Simulation summary

## TaW4Mo (Cmm2)
EAM (force field) results
average volume per atom: 16.1 Å^3/atom

## Cu3Au-type Pt3In, +3.6% [001] uniaxial strain, lateral dimensions fixed
DFT (r2SCAN) results
mean nearest-neighbour distance: 2.838 Å
distance from indium to the closest atom in its first coordination shell: 2.838 Å
d_max from In to its first coordination shell: 2.890 Å

## CdHgZn6Se8 (P3m1)
Stillinger-Weber (force field) results
min. optical phonon freq. at Γ (imag. as negative): 23.27 cm^-1

## L12 zirconium trialuminide
SevenNet-0 (machine-learned potential) results
average volume per atom: 17.3 Å^3/atom
experiment: ZrAl3 (I4/mmm): volume = 17.28 Å³/atom (diffraction)

## La3YSc4Sb4 (I4mm)
DFT-PBEsol results
v_L (polycrystal): 4.410 km/s
speed of sound (shear waves, polycrystal): 2.439 km/s
Debye temperature from elastic constants: 270.0 K

## BaAu (P6_3/mmc)
TM results
average volume per atom: 33.9 Å^3/atom
experiment: BaAu (Pnma): volume = 32.83 Å³/atom (diffraction)

## LiSrCuF6 (P312), +2.25% uniaxial strain along [1-100]
DFT (r2SCAN) results
min. optical phonon freq. at Γ (imag. as negative): 82.65 cm^-1

## Lu6TeS12 (R-3), in the Sc6TeS12 lattice
DFT (r2SCAN) results
min. optical phonon freq. at Γ (imag. as negative): 64.95 cm^-1

## ordered Ga0.5Al0.5Sb (I-42d)
r²SCAN+D3(BJ) results
calculated lowest direct band-gap energy E_dir: 1.224 eV

## NiRhF6 (R-3), (0001) biaxial strain, ε_∥ = +2.4%, ε_⊥ = 0
hybrid DFT (HSE06) results
magnetic moment per atom: 0.38 μB per atom

## AlTe (R3m), at 8 GPa
HSE06+D3(BJ) results
calculated band gap: 0.69 eV

## ordered Ge0.625Si0.375 (Pm)
DFT-PBEsol results
average volume per atom: 21.6 Å^3/atom

## ordered AlTe0.5Se0.5 (P-6m2)
optPBE-vdW results
average volume per atom: 29.3 Å^3/atom

## Ba2TlNbO6 (I4/m)
DFT (LDA) results
remark: without LO-TO splitting
highest phonon wavenumber at q = 0 (without LO–TO splitting): 780 cm^-1

## Cs2PoCl6 (Fm-3m)
DFT-PBEsol results
bulk modulus: 10 GPa

## Zr2CuPdAl2 (C2/m)
DFT (r2SCAN) results
remark: doubtful: the cells may be in different spin or electronic states, so their differences needn't come from the stated change
E_mix (ref. ZrCuAl and ZrPdAl, both Imma): -10.40 meV per atom

## Sr2PtAu (P4/mmm)
DFT-PBEsol results
C13: 37.66 GPa
C33: 79.33 GPa
C44: 24.96 GPa
ħω_p (directional average): 5.017 eV
unscreened plasma energy in the basal plane: 5.050 eV
c-axis Drude plasma frequency: 4.950 eV

## Na2Ag2TiSe4 (C222)
r²SCAN+rVV10 results
calculated lowest direct band-gap energy E_dir: 1.397 eV

## Hf3Zn2In (P4/mmm), -0.5% [001] uniaxial strain
DFT (r2SCAN) results
average transverse strain: 0.203 %

## FeBi2 (I4/mcm)
DFT-PBEsol results
magnetic moment per atom: 0.77 μB per atom

## Li2ThGeSe4 (P2/m)
TPSSh results
calculated lowest direct band-gap energy E_dir: 1.894 eV

## CsAg3Br4 (Pm-3m)
DFT-PBEsol results
remark: doubtful
reciprocal of the direction-averaged inverse hole effective mass: 0.733 m₀

## Ti3Ga (Cmcm), on the lattice of Ti3Si
AM05 results
remark: doubtful: the average over energy may be far from the value at the Fermi level itself, and can even change the other way
density of electronic states g(E) within roughly 0.2 eV on either side of the Fermi level: 0.919 states/eV per atom

## MnPt5 (Cmmm)
r²SCAN+rVV10 results
heat of formation: -0.36 eV atom⁻¹

## magnesium titanate (MgTiO3) (Cmcm), in the MgGeO3 lattice
DD-r²SCANH+SOC results
calculated lowest direct band-gap energy E_dir: 4.133 eV
experiment: unstrained MgTiO3 (geikielite, R-3): band gap = 3.7 eV

## body-centered cubic molybdenum, +1.5% [001] uniaxial strain
DFT (LDA) results
density of electronic states g(E) within roughly 0.2 eV on either side of the Fermi level: 0.648 states/eV per atom
⟨v_F⟩: 7.702 10⁵ m/s
ħω_p (directional average): 8.578 eV
unscreened plasma energy in the basal plane: 8.606 eV
c-axis Drude plasma frequency: 8.520 eV
orientationally averaged ρλ figure of merit: 6.034 10⁻¹⁶ Ω m²
experiment: Mo (Im-3m): product of resistivity and mean free path = 6.2 10⁻¹⁶ Ω m² (film, 295 K, by Fuchs' model, Fuchs-Sondheimer fit of resistivity against thickness); unstrained Mo (Im-3m): plasma energy = 7.2 eV (295 K, Drude fit), plasma energy = 7.5 eV

## Ba2Cd3Ag (R-3m), on the lattice of Ba2Mg3Ag
DFT-PBEsol results
density of electronic states g(E) within roughly 0.2 eV on either side of the Fermi level: 0.910 states/eV per atom
ħω_p (directional average): 3.805 eV
unscreened plasma energy in the basal plane: 3.883 eV
c-axis Drude plasma frequency: 3.644 eV
orientationally averaged ρλ figure of merit: 14.70 10⁻¹⁶ Ω m²
in-plane ρλ product: 14.24 10⁻¹⁶ Ω m²

## Ni3Au3Ag2 (Fmm2)
hybrid DFT (HSE06) results
remark: doubtful: the cell isn't fully relaxed
average volume per atom: 15.8 Å^3/atom

## Mg6SiAl (P4/mmm)
DFT (r2SCAN) results
remark: doubtful: the k-mesh, or the interpolation on it, may be too coarse
density of electronic states g(E) within roughly 0.2 eV on either side of the Fermi level: 0.380 states/eV per atom

## CaMgZnWO6 (R3)
hybrid DFT (HSE06) results
heat of formation: -2.38 eV atom⁻¹

## CaPd2Ga3 (P6/mmm)
BEEF-vdW results
density of electronic states g(E) within roughly 0.2 eV on either side of the Fermi level: 0.492 states/eV per atom

## Zr4S2Te5Se (P1)
DFT (LDA) results
density of electronic states g(E) within roughly 0.4 eV on either side of the Fermi level: 0.242 states/eV per atom